Within v2-sregTM, PtTe2 (P-3m1) is found to have a density of states within about 0.2 eV of the Fermi energy of 0.402 states/eV per atom and a mean carrier speed at the Fermi energy of 4.939 10⁵ m/s.
Ag3PdNi (P2/m) (at 16 GPa) was studied in MACE-MPA-0 (machine-learned potential), where its lowest optical phonon frequency at Γ (imaginary shown as negative) equals 53.35 cm⁻¹.
ZnInScMg (Pmmm, #47) was studied in PBEsol (remark: without LO-TO splitting), where its maximum zone-center phonon frequency (no LO-TO splitting) equals 275 cm⁻¹.
MgBaS<sub>2</sub>O<sub>8</sub> (R-3, #148) was studied in LDA, where its m<sub>e</sub>* equals 0.49 m_0.
Na<sub>4</sub>H<sub>2</sub>O<sub>2</sub>BrCl (Pm, #6) was studied in PBEsol, where its volume per atom equals 15.8 Å³ per atom.
Within SevenNet-l3i5 (machine-learned potential), CdCu<sub>2</sub>GeS<sub>2</sub>Te<sub>2</sub> (Fmm2, #42) is found to have a lowest optical phonon frequency at Γ (imaginary shown as negative) of 40.65 cm⁻¹.
cesium monoxide (P4<sub>2</sub>/mnm, #136) was studied in PBEsol+D3(BJ), where its formation energy per atom equals -1.30 eV/atom. When Cs2O (R-3m) is measured, the formation enthalpy is -82.7 kcal/mol (298 K).
Within r2SCAN, D022 niobium trialuminide is found to have a density of states within about 0.4 eV of the Fermi energy of 0.154 states/eV per atom and a highest Γ-point phonon frequency of the simulation cell of 367.0 cm⁻¹.
Within LDA, ScMg<sub>2</sub>Ge (P4/mmm, #123) is found to have a calculated energy gap of 0.00 eV.
InGa<sub>5</sub>P<sub>3</sub>Bi<sub>3</sub> (P3m1, #156) was studied in r2SCAN, where its theoretical density equals 6.123 g/cm³, its mean nearest-neighbour distance equals 2.507 Å, its a-axis lattice constant equals 4.195 Å, its lattice constant c equals 21.06 Å and its ⟨d<sub>NN</sub>⟩ (Bi site, 4-fold coordination) equals 2.716 Å.
Within r²SCAN+rVV10, NiCuHf (I4mm, #107) (on the lattice of HfPdNi) is found to have a basal-plane ρλ of 13.30 10⁻¹⁶ Ω m² and a c-axis resistivity scaling figure of merit (ρ<sub>0λ</sub>) of 17.96 10⁻¹⁶ Ω m².
Cd2AgAlTe4 (I-42m) was studied in PBEsol (remark: doubtful), where its ε<sub>∞</sub> (isotropic average) equals 9.051 and its mean long-wavelength refractive index equals 3.009.
CuGeSb (P213) was studied in HSE06 (remark: without LO-TO splitting), where its maximum zone-center phonon frequency (no LO-TO splitting) equals 205 cm⁻¹.
TiZrHf<sub>2</sub>N<sub>4</sub> (Pmm2, #25) was studied in optB88-vdW, where its calculated energy gap equals 0.00 eV.
ZnCuIr4Sn4 (C2/m) was studied in r2SCAN, where its theoretical density equals 12.73 g/cm³, its mean nearest-neighbour distance equals 2.666 Å, its a-axis lattice constant equals 13.29 Å, its lattice constant b equals 4.344 Å, its lattice constant c equals 7.527 Å and its conventional-cell β equals 124.5 degrees.
scandium orthovanadate (Cmcm, #63) was studied in r2SCAN (remark: without LO-TO splitting), where its maximum zone-center phonon frequency (no LO-TO splitting) equals 939 cm⁻¹. In the lab, ScVO4 (I41/a) shows a highest zone-centre phonon of 826.1 cm⁻¹ (powder, Raman).
Al<sub>5</sub>TiRh<sub>4</sub> (P4/mmm, #123) (on the lattice of Rh4CuAl5) was studied in r2SCAN, where its calculated energy gap equals 0.00 eV.
Al5Si (Cmmm) was studied in PBEsol, where its density of states within about 0.2 eV of the Fermi energy equals 0.414 states/eV per atom, its direction-averaged Drude plasma frequency equals 11.20 eV and its mean ρ<sub>0</sub> × λ over crystal directions equals 5.572 10⁻¹⁶ Ω m².
Within TM, molybdenum diboride (Pmmn, #59) is found to have a density of states within about 0.2 eV of the Fermi energy of 0.195 states/eV per atom.
Within PET-OMAD-S (machine-learned potential), CdHfSc<sub>2</sub>C (P4/mmm, #123) is found to have a formation energy per atom of -0.52 eV/atom.
Within PBEsol, TiSi<sub>2</sub>C<sub>3</sub> (P3m1, #156) is found to have a lowest optical phonon frequency at Γ (imaginary shown as negative) of 128.4 cm⁻¹.
CdNaKO<sub>2</sub> (C2/m, #12) (on the lattice of RbNaCdO2) was studied in r2SCAN, where its calculated energy gap equals 1.49 eV.
Within optPBE-vdW, Cu<sub>3</sub>AuPt<sub>2</sub> (P4/mmm, #123) is found to have a formation energy per atom of -0.11 eV/atom.
Al<sub>4</sub>AsSbBi<sub>2</sub> (P2/m, #10) (at 0.5 GPa) was studied in PET-MAD-S 1.6 (machine-learned potential) (remark: without LO-TO splitting), where its maximum zone-center phonon frequency (no LO-TO splitting) equals 267 cm⁻¹.